Calculated properties

Task: estimate the GGA-PBEsol result for the (105) surface of Mn4ScN5 (Immm).
Answer: surface energy γ 1.03 J m-2

Task: estimate the r2SCAN+D4 result for germanium disulfide (P-4c2, No. 116).
Answer: heat of formation -0.35 eV per atom
In the lab, GeS2 (P21/c) shows a formation enthalpy of -125 kJ/mol, or -0.431 eV per atom (at 298 K, by fluorine bomb calorimetry).

Q: What does r²SCAN give for the (100) Ta2WO3 surface (P4/mmm, No. 123)?
A: The surface energy γ is 1.74 J m-2.

Task: estimate the r²SCAN result for ordered Hf0.5Zr0.5I4 (P-1, No. 2).
Answer: magnetic moment 0.00 μB per atom

Task: estimate the r2SCAN+rVV10 result for W18MoNS34 (P3m1).
Answer: average volume per atom 17.8 Å^3/atom

Task: estimate the the study of doping limits (r2SCAN, against HSE06's band edges) result for calcium selenide (P6_3/mmc, No. 194).
Answer: E_pin(p-type) − E_VBM -0.70 eV, n-type doping limit below the CBM -0.47 eV and higher of the two doping limits, each measured into the gap from its band edge -0.47 eV

Task: estimate the r2SCAN+rVV10 result for the (-113) Y7Cu3Te12 surface (P1, No. 1) (remark: a learned potential puts a cut that couldn't be used 0.21 J/m² lower).
Answer: electron affinity Eea calculated with a semilocal XC functional 4.17 eV and ionization energy (IE) calculated with a semilocal XC functional 4.83 eV

Q: What does HSE give for KBe4P3 (R-3m)?
A: The theoretical Eg (direct) is 2.32 eV.